Simulation summary

Formula	Space group	System	Method	Remark	Result	experiment
Fe3Rh2Ga	P-3m1	-	r²SCAN	-	shear modulus 91 GPa; Young's modulus E 238 GPa	-
CsTaW8Se6S12	P63/mmc	-	r2SCAN+rVV10	-	bulk modulus B0 31 GPa	-
Ir6Pt2B8IBr2	P-1	(001) surface	GGA-PBEsol	-	work function φ 5.36 eV	-
Na2CaMn2GeV2O12	I41/acd	-	r²SCAN	-	ΔE vs. competing phases -8 meV/atom	-
Hf3Re3N	Fd-3m	-	r²SCAN	-	theoretical band-gap energy 0.00 eV	-
Cs2Th2O5	C2/m	-	r²SCAN	-	theoretical band-gap energy 3.78 eV	-
ErNiAl	P-62m	(21-30) facet, spin-paired calculation	r²SCAN	-	γ_surf 1.61 J/m^2	-
La4AlN3	P63/mmc	-	r²SCAN	the magnetic order is undecided	maximum on-site magnetic moment 0.21 μ_B; net magnetization 0.00 T; modulus of the electron spin polarization P(EF) 0.00 %; magnetic energy difference ΔE = E_other − EFM (lowest-energy other order) 0.0 meV per magnetic atom	-
NiRh2Bi6	P21/c	-	r²SCAN	-	E_form -0.13 eV atom⁻¹	-
Ce2Mn2C3	C2/m	-	GGA-PBEsol	-	bulk modulus B0 159 GPa	-
Zn3BeTe4	Pmn21	P on Te's site	a hydrogen-like model (on r2SCAN+rVV10's band mass)	a hydrogen-like estimate	acceptor charge transition level referenced to the VBM 0.08 eV; distance of the deepest charge transition level from the closer band edge 0.08 eV	-
CaTi3O5	P21/m	-	r2SCAN+U	-	volume 11.1 Å³ per atom	-
RuIr2Zn9	P63/mmc	(10-10) facet	r²SCAN	-	work function φ 4.63 eV	-
MgSc7In23TcS48	R3	-	r²SCAN	the magnetic order is undecided	maximum on-site magnetic moment 1.97 μ_B	-
B-niobium(V) oxide	-	-	r²SCAN	-	shear modulus 63 GPa; Young's modulus E 162 GPa	Nb2O5 (P2/m): shear modulus 58.5 GPa (polycrystal, 295 K, sonic resonance); Nb2O5 (phase not stated): Young's modulus 150 GPa (ceramic, 293 K, hot pressed, approximate value)
GeSi4H2	Cmcm	(100) surface	r2SCAN+D4	-	ionization energy 4.62 eV	-
BaTi6O13	P-1	(21-1) surface	r²SCAN	-	γ_surf 0.87 J/m^2	-
BiCu24As7S32	Cm	-	r2SCANh	-	E_form -0.30 eV atom⁻¹	-
ScTi2Ni4Pd5	P4/mmm	(001) facet, spin-paired calculation	r²SCAN	-	γ_surf 2.03 J/m^2	-
NaSnP	P3m1	-	r2SCAN+rVV10	-	volume 25.2 Å³ per atom	-
magnesium metagermanate	C2/m	-	GGA-PBEsol	-	volume 10.9 Å³ per atom	MgGeO3 (C2/c): volume 10.88 Å³/atom (293 K, diffraction)
Zr3Al	P63/mmc	-	r²SCAN	-	E_form -0.30 eV atom⁻¹	-
BaCdSiSe4	Ama2	-	G0W0 with the Bethe-Salpeter equation (from r2SCAN)	-	theoretical G0W0+BSE optical gap 3.47 eV; energy of the lowest-lying direct excitonic state at the G₀W₀+BSE level 3.47 eV; theoretical exciton binding energy included in the optical gap 0.19 eV	-
Pt2Mo-type VNi2	-	-	r²SCAN	-	E_form -0.23 eV atom⁻¹	-